First-principles data

Crystal & Space group & Case & experiment & Theory & Result \\
\hline
A15 IrV$_3$ & - & - & - & r2SCAN meta-GGA & rigidity modulus 134 GPa; Young's modulus 343 GPa \\
Sr3BiI3 & R-3c & - & - & r2SCAN meta-GGA & mean atomic volume 41.3 Å3/atom \\
LiCa3Mg & R3m & - & - & r2SCAN+rVV10 & total magnetic moment per atom 0.00 μB per atom \\
SnAgLa & P6$_3$mc, hexagonal & - & - & DFT (PBE) & mean atomic volume 27.0 Å3/atom \\
PdRh$_2$Zr$_6$ & I4/mcm, tetragonal & - & - & r2SCAN meta-GGA & total magnetic moment per atom 0.00 μB per atom \\
rubidium lead tribromide & Cmcm, orthorhombic & - & - & DD-RSH-CAM with spin-orbit coupling & calculated DD-RSH-CAM minimum direct gap minus fundamental gap 0.10 eV \\
tetragonal potassium chromium trifluoride & - & - & - & r2SCAN meta-GGA & crystal density 3.37 g/cm³; cohesive energy per atom 4.27 eV/atom \\
Ru2SbP & Pmn21 & - & - & r2SCAN meta-GGA & total magnetic moment per atom 0.00 μB per atom \\
Pd$_2$Lu$_5$Sb & I4/mcm, tetragonal & - & - & r2SCAN meta-GGA & total magnetic moment per atom 0.00 μB per atom \\
cubic NbSrO$_3$ & - & - & - & r2SCAN meta-GGA & crystal density 5.76 g/cm³; energy relative to competing phases 4 meV per atom; cohesive energy per atom 6.44 eV/atom; total density of states (TDOS) at E$_F$ 0.24 per eV per atom \\
Li2ThGe2 & P4/nmm & no spin & - & r2SCAN meta-GGA & ΔE$_f$ -0.59 eV/atom \\
NiMnSe2 & P-3m1 & - & - & r2SCAN meta-GGA & maximum on-site magnetic moment 4.23 Bohr magnetons; magnetisation μ$_{0M}$ 0.49 T; energy of the lowest non-ferromagnetic order relative to the ferromagnetic state 109 meV per magnetic atom \\
TiBiLaO$_6$ & P312, trigonal & - & - & DFT (PBE) & ΔE$_f$ -2.31 eV/atom \\
KNiAlF6 & Imma & - & - & r2SCAN+U & calculated minimum direct band gap 5.22 eV \\
silver ferricyanide & P-31m, trigonal & - & - & r2SCAN meta-GGA & crystal density 3.10 g/cm³; energy relative to competing phases 435 meV per atom; cohesive energy per atom 5.07 eV/atom \\
PdFe$_6$LiN$_2$ & Cmme, orthorhombic & - & - & r2SCAN meta-GGA & total magnetic moment per atom 1.68 μB per atom \\
Fe$_4$K$_2$O$_7$ & P-31m, trigonal & - & - & r2SCAN+U+rVV10 & total magnetic moment per atom 0.00 μB per atom \\
K$_3$BO$_3$ & P6$_3$/m, hexagonal & - & - & DFT (PBE) & mean atomic volume 24.3 Å3/atom \\
NiZrGe & Pnma, orthorhombic & - & - & r2SCAN meta-GGA & K$_0$ 163 GPa \\
diboron tetrafluoride & P2$_1$/c, monoclinic & - & volume 14.07 Å³/atom (diffraction) & optB86b-vdW & mean atomic volume 13.4 Å3/atom \\
NbMnBr$_6$ & P-31m, trigonal & - & - & r2SCAN+U+rVV10 & ΔE$_f$ -1.08 eV/atom \\
NiCdF$_5$ & C2/c, monoclinic & - & - & r2SCAN+U & energy relative to competing phases 13 meV per atom \\
AuTlSe & Cmcm, orthorhombic & - & - & DFT (PBEsol) & ΔE$_f$ -0.15 eV/atom \\
LaPtGe & P-6m2 & - & - & r2SCAN meta-GGA & ΔE$_f$ -1.18 eV/atom \\
CuBi$_2$PbO$_5$ & P-4, tetragonal & - & - & r2SCAN+rVV10 & crystal density 9.46 g/cm³; cohesive energy per atom 3.88 eV/atom; total density of states (TDOS) at E$_F$ 0.058 per eV per atom \\
HfFe3Co8Al4 & Pm-3m & - & - & r2SCAN meta-GGA & maximum on-site magnetic moment 2.97 Bohr magnetons; magnetisation μ$_{0M}$ 0.98 T; magnitude of the spin polarisation of the Fermi-level density of states 100 %; energy of the lowest non-ferromagnetic order relative to the ferromagnetic state 135 meV per magnetic atom \\
silver pyrosilicate & P2/c, monoclinic & - & volume 13.57 Å³/atom (diffraction) & r2SCAN meta-GGA & mean atomic volume 13.4 Å3/atom \\
Lu$_2$CTe & P6$_3$/mmc, hexagonal & - & - & r2SCAN meta-GGA & total magnetic moment per atom 0.00 μB per atom \\
VPdKF$_7$ & C2/c, monoclinic & - & - & r2SCAN+U & ΔE$_f$ -2.61 eV/atom \\
CuYTeSe & Pnma, orthorhombic & - & - & r2SCAN meta-GGA & calculated band gap 1.14 eV \\
AlSi & F-43m, cubic & - & - & r2SCAN meta-GGA & total magnetic moment per atom 0.00 μB per atom \\
BaLiSb & P6$_3$/mmc, hexagonal & - & - & DFT (PBE) & calculated minimum direct band gap 0.92 eV \\